Crystal & Symmetry & Case & Functional & Result & expt. \\
\hline
CaSnB2O6 & P-31c & - & r²SCAN & ρ 4.15 g/cc; signed distance to the hull of all other phases (positive above) 5 meV/atom; cohesive energy per atom 6.10 eV/atom & CaSnB2O6 (nordenskiöldine, R-3): density = 4.2 g/cm³ \\
monoclinic InSe & C2/m & - & HSE & theoretical smallest direct gap 1.71 eV & InSe (rhombohedral, R3m): smallest direct gap = 1.35 eV \\
inverse perovskite potassium auride oxide & - & - & rev-vdW-DF2 & ρ 3.84 g/cc; signed distance to the hull of all other phases (positive above) -3 meV/atom & - \\
Rh5La2B4 & Fmmm & - & GGA-PBE & average volume per atom 14.4 Å³/atom & volume = 14.17 Å³/atom (diffraction) \\
Pb2NaIO6 & Fm-3m & - & HSE & theoretical smallest direct gap 4.27 eV & - \\
HgAuK & Imma & - & r²SCAN & magnetic moment per atom 0.00 μB/atom & - \\
Al2Sc2CO4 & R3m & - & HSE & theoretical band gap Eg 2.37 eV & - \\
AlZr2Si & P21/m & spin-unpolarized & r²SCAN & average volume per atom 18.8 Å³/atom & - \\